Simulation summary

Formula; Space group; System; Functional; Remark; Result; experiment
SnO; Pca21, no. 29; -; rVV10; without LO-TO splitting; highest zone-center phonon frequency 480 cm-1; -
gamma′-GaSe; R-3m, no. 166; at 1 GPa; r²SCAN0; -; theoretical smallest direct gap 2.554 eV; GaSe (2H epsilon layered hexagonal, P-6m2) at ambient pressure: smallest direct gap 2.02 eV (300 K, optical absorption)
LuNa3BrCl5; P1, no. 1; -; DFT-HSE06; -; mean electron effective mass 0.40 m_e; -
BaHfN2; I-42d; -; PET-MAD-S 1.6 (machine-learned potential); -; "shear modulus (Hill average) 29.71 GPa; Young's modulus (Hill average) 80.60 GPa; elastic constant C11 194.8 GPa; elastic constant C12 68.18 GPa; elastic constant C13 79.74 GPa; elastic constant C33 84.31 GPa"; -
In2Ga2AlAs5; I-4m2; on the lattice of In2Ga2AlSb5; HISS; -; theoretical band gap 0.00 eV; -
HfFe4Si3; P4/mmm, no. 123; -3% biaxial strain in the (001) plane, other dimensions held; WC+SOC; doubtful: the average over energy may be far from the value at the Fermi level itself, and can even change the other way; density of states within about 0.2 eV of the Fermi level 0.295 states/eV per atom; -
Ni2Si; Pmmn; on the lattice of Ni2Ge; DFT-PBEsol; -; "electron-phonon coupling constant λ 0.233; electrons' mean free path at 300 K 9.804 nm"; -
Cu2Sc2SeSTe2; C2; -; DFT-HSE06; -; volume 22.2 Å³/atom; -
TiMnF6; Fm-3m, no. 225; -2% uniaxial strain along [111]; DFT-PBEsol; -; net magnetic moment 0.62 μB/atom; -
WScN3; R3c, no. 161; -; DFT-HSE06; -; theoretical band gap 2.45 eV; -
GaIn2P3; I-4m2, no. 119; at 1 GPa; DFT-PBEsol; without LO-TO splitting; highest zone-center phonon frequency 347 cm-1; -
Ga2ZnSiAs4; I-42m, no. 121; -; DFT (LDA); -; volume 21.5 Å³/atom; -
TaScMg2O6; R3, no. 146; -0.75% biaxial strain in the (0001) plane; DFT-r2SCAN; -; strain normal to the (0001) plane 0.546 %; -
Y2SrF8; C2/m, no. 12; -0.5% uniaxial strain along [001]; PET-MAD-S 1.6 (machine-learned potential); -; volume 13.2 Å³/atom; -
hexagonal Pd2Ge; -; +5.4% shear strain between [0001] and [11-20]; r²SCAN+D3(BJ)-ATM; -; "density of states within about 0.2 eV of the Fermi level 0.236 states/eV per atom; energy relative to the unstrained cell 11.66 meV/atom; shear stress 4.605 GPa"; -
Sc2MgSe4; R-3m, no. 166; -; HSE06+D3; -; theoretical band gap 2.38 eV; Sc2MgSe4 (Fd-3m): optical gap 2.3 eV (a weak edge, below a stronger one near 2.8 eV, at 295 K, from a Tauc plot of absorption, on a powder)